Calculated properties

Task: estimate the HSE06 hybrid DFT result for CsInBr3 (R-3).
Answer: computed band gap E_g 1.18 eV

Task: estimate the r2SCAN meta-GGA result for orthorhombic AlCo₅IrMo (Amm2, orthorhombic) (-0.5% biaxial strain in the (100) plane).
Answer: computed band gap E_g 0.00 eV

Q: What does HSE06 hybrid DFT give for monoclinic LiRbH₂Br₂Cl₂ (C2, monoclinic) (C2 order with 67% unlike pairs)?
A: The computed band gap E_g is 5.65 eV.

Q: What does HSE06 hybrid DFT give for In3GaAs3Sb (Amm2) (on the lattice of In3GaP3Sb)?
A: The computed band gap E_g is 0.77 eV.

Q: What does SCAN0 give for monoclinic ZnCa₂NSb (P2₁/m, monoclinic) (-1% biaxial strain in the (100) plane)?
A: The computed band gap E_g is 1.62 eV.

Q: What does r2SCANh give for MgHfO3 (R-3)?
A: The computed band gap E_g is 6.57 eV.

Q: What does HSE06 hybrid DFT give for Cs2Sc2Bi2S (I4/mmm)?
A: The computed band gap E_g is 0.00 eV.

Task: estimate the DFT (PBEsol) result for orthorhombic MgHgSeTe (Pmn2₁, orthorhombic).
Answer: computed band gap E_g 0.30 eV

Task: estimate the HSE06 hybrid DFT result for tetragonal ZnNa₂SiTe₄ (I-4, tetragonal).
Answer: computed band gap E_g 2.56 eV

Task: estimate the HSEsol result for trigonal Sn₂PbS₃ (P-3m1, trigonal) (-2.25% uniaxial strain along [1-100]).
Answer: computed band gap E_g 0.00 eV

Task: estimate the HSE06 hybrid DFT result for tetragonal AgPt₅Si (P4/mmm, tetragonal).
Answer: computed band gap E_g 0.00 eV

Task: estimate the DFT (PBEsol) result for tetragonal Ga₅IrNb (P4/mmm, tetragonal) (at 10 GPa).
Answer: computed band gap E_g 0.00 eV

Q: What does HSE12 give for NbC (P-6m2) (+1.6% uniaxial strain along [0001])?
A: The computed band gap E_g is 0.00 eV.
In experiments on unstrained NbC (Fm-3m), the band gap is 0 eV (a metal, no gap).

Q: What does r2SCAN+rVV10 give for C14H14N4O4 (P-1) (+3% biaxial strain in the (001) plane)?
A: The computed band gap E_g is 1.86 eV.

Q: What does HSE06 hybrid DFT give for rhombohedral B₅PAs₃Sb (R3m, rhombohedral) (+3% biaxial strain in the (10-10) plane, other dimensions held)?
A: The computed band gap E_g is 0.87 eV.

Task: estimate the HSE06 hybrid DFT result for orthorhombic Pd₂Nb (Immm, orthorhombic).
Answer: computed band gap E_g 0.00 eV

Q: What does HSE06 hybrid DFT give for orthorhombic GaRbTe₂ (Ama2, orthorhombic)?
A: The computed band gap E_g is 2.11 eV.

Task: estimate the DFT (PBEsol) result for rhombohedral Mo₂VTi₂ (R-3m, rhombohedral) (at 2 GPa).
Answer: computed band gap E_g 0.00 eV

Q: What does DD-r2SCANH give for hexagonal LaKO₂ (P6₃/mmc, hexagonal)?
A: The computed band gap E_g is 6.43 eV.

Task: estimate the WC result for trigonal BiSnIn₂Au (P3m1, trigonal).
Answer: computed band gap E_g 0.00 eV

Task: estimate the r2SCAN+D4 result for LuAuSi (P-6m2) (+2.25% uniaxial strain along [0001], other dimensions held).
Answer: computed band gap E_g 0.00 eV

Task: estimate the rev-vdW-DF2 result for monoclinic Nb₂V₂S₅Se₃ (Pm, monoclinic).
Answer: computed band gap E_g 0.00 eV

Q: What does DFT-LDA give for gamma-GeTe (Pnma, orthorhombic)?
A: The computed band gap E_g is 0.45 eV.
In the lab, GeTe (R3m) shows an optical gap of 0.5 eV.

Task: estimate the v2-sregTM result for orthorhombic NiPt₃Fe₄ (Pmmm, orthorhombic).
Answer: computed band gap E_g 0.00 eV